formula  symmetry  case  functional  remark  theoretical band gap [eV]  observed
tetragonal LaSb₂O₄Cl  P4/mmm  -  DFT-HSE06  -  1.44  -
tetragonal Sr₄Hf₃RuO₁₂  P4/mmm  -  DFT-HSE06  -  0.00  -
rhombohedral InSbS₂  R3m  biaxial ε_∥ = -0.75%, (0001) plane  DFT-HSE06  -  0.64  -
monoclinic ZnAl₂SnN₄  Pm  biaxial ε_∥ = -1%, (001) plane  HSE06@PBE  -  2.26  -
tetragonal TiSiP  P4/nmm  -  DFT-HSE06  -  0.00  -
monoclinic TcPdO₄  P2₁/c  keeping the MnPdO₄ lattice  DFT-HSE06  doubtful: a missing or small moment may come from starting with too little spin, or none  0.00  -
monoclinic Ni₃Si₄  C2/m  biaxial ε_∥ = +1.2%, (010) plane  SG4  -  0.00  -
rhombohedral Sc₂CF₂  R3̄m  -  evGW0@r2SCAN  -  2.37  -
MnTiVO4  Cm  +1.6% biaxial strain in the (010) plane  DFT-HSE06  -  0.00  -
Mo5Ge3  I4/mcm  -2.25% uniaxial strain along [110]  DFT-HSE06  -  0.00  unstrained Mo5Ge3 (I4/mcm): band gap = 0 eV (metallic, no gap)
rhombohedral CdTiO₃  -  -  sX-LDA  -  4.66  CdTiO3 (R-3): band gap = 4.03 eV (film, 174.85 nm, UV-Vis transmission)
tetragonal MnCu₄ZnInGa  P4/mmm  -  PBEsol+SOC  -  0.00  -